{"formula": "C6H8Te4", "sg": "P1", "case": "pressurized to 4 GPa", "xc": "MN12-SX", "computed direct band gap [eV]": 1.208}
{"formula": "Pb3MgS4", "sg": "Pmn21", "xc": "HSE06", "computed direct band gap [eV]": 1.336}
{"formula": "LaAg3Sb2", "sg": "P-3m1", "case": "sheared by +1.12% between the [1-100] and [11-20] axes", "xc": "SCAN0", "computed direct band gap [eV]": 1.664}
{"formula": "Pb3Sb2O8", "sg": "C2/m", "case": "(001) in-plane biaxial strain of +3%, no out-of-plane cell relaxation", "xc": "HSE06", "computed direct band gap [eV]": 3.442}
{"formula": "dry ice (CO2)", "case": "pressurized to 8 GPa", "xc": "Hartree-Fock", "computed direct band gap [eV]": 18.13}
{"formula": "Ga2SnTe", "sg": "I-42d", "case": "uniaxial [100] strain of +3%, laterally clamped", "xc": "HSE06", "computed direct band gap [eV]": 0.354}
{"formula": "Ga2S3", "sg": "Cm", "xc": "MN12-L", "computed direct band gap [eV]": 2.187, "experimental value": "Ga2S3 (monoclinic, Cc): band gap 3.05 eV (single crystal, 300 K, thermoreflectance)"}
{"formula": "BaNb2O6", "sg": "Pmma", "xc": "B3LYP", "computed direct band gap [eV]": 4.204, "experimental value": "BaNb2O6 (C2221): band gap 3.77 eV (powder, diffuse reflectance)"}
{"formula": "Hf2Sn3S6Se4", "sg": "P3m1", "case": "pressurized to 2 GPa", "xc": "HSE06+D3", "computed direct band gap [eV]": 1.919, "directional harmonic mean hole mass ⟨1/mh*⟩⁻¹ [m0]": 0.332}
{"formula": "C8H4N2Se2", "sg": "P2_1/c", "case": "pressurized to 0.5 GPa", "xc": "r2SCAN+D3(BJ)", "computed direct band gap [eV]": 2.909}
{"formula": "LaTaO4", "sg": "I41/a", "case": "at 20 GPa", "xc": "HSE06", "computed direct band gap [eV]": 6.228}
{"formula": "PbSrPBr", "sg": "R3m", "case": "cell parameters taken from BaSrPBr", "xc": "r²SCAN", "computed direct band gap [eV]": 1.563}
{"formula": "H-type La2Si2O7", "xc": "r²SCAN", "computed direct band gap [eV]": 5.393}
{"formula": "Na2SiSe3", "sg": "Cmc21", "case": "+1% biaxial strain in the (001) plane, other dimensions held", "xc": "M08-HX", "computed direct band gap [eV]": 5.237}
{"formula": "InGa4As3P2", "sg": "R3m", "xc": "SOGGA", "computed direct band gap [eV]": 0.176}
{"formula": "Cu4HF3", "sg": "Pm-3m", "xc": "HSE06", "computed direct band gap [eV]": 1.466}
{"formula": "anatase-type SnO2", "sg": "I41/amd", "case": "on the lattice of ZrO2", "xc": "HSE06@PBE", "computed direct band gap [eV]": 3.244, "experimental value": "unstrained SnO2 (P42/mnm): band gap 3.6 eV (300 K, optical)"}
{"formula": "HRhS2", "sg": "Pmn21", "case": "+0.8% biaxial strain in the (010) plane", "xc": "HSE06+D3", "computed direct band gap [eV]": 1.670, "strain-induced change in total energy [meV per atom]": 1.167, "mean biaxial stress (tension positive) [GPa]": 1.540}
{"formula": "InGaAl3Sb5", "sg": "R3m", "xc": "vdW-DF", "computed direct band gap [eV]": 0.311}
{"formula": "Y2C3N6", "sg": "C2/m", "case": "-1.2% biaxial strain parallel to (001)", "xc": "HSE06", "computed direct band gap [eV]": 3.765}
{"formula": "CS2", "sg": "Cmce", "case": "+1.5% biaxial strain in the (010) plane", "xc": "HSE06+D3", "computed direct band gap [eV]": 4.323, "strain-induced change in total energy [meV per atom]": 0.086, "mean biaxial stress (tension positive) [GPa]": 0.067}
{"formula": "K2Se5", "sg": "C2/m", "case": "at 2 GPa", "xc": "MGGAC", "computed direct band gap [eV]": 1.890}
{"formula": "Mg5HgSSe5", "sg": "R3", "xc": "GGA-PBEsol", "computed direct band gap [eV]": 1.749}
{"formula": "SrGeS2", "sg": "P4/mmm", "xc": "HSE06", "computed direct band gap [eV]": 1.170}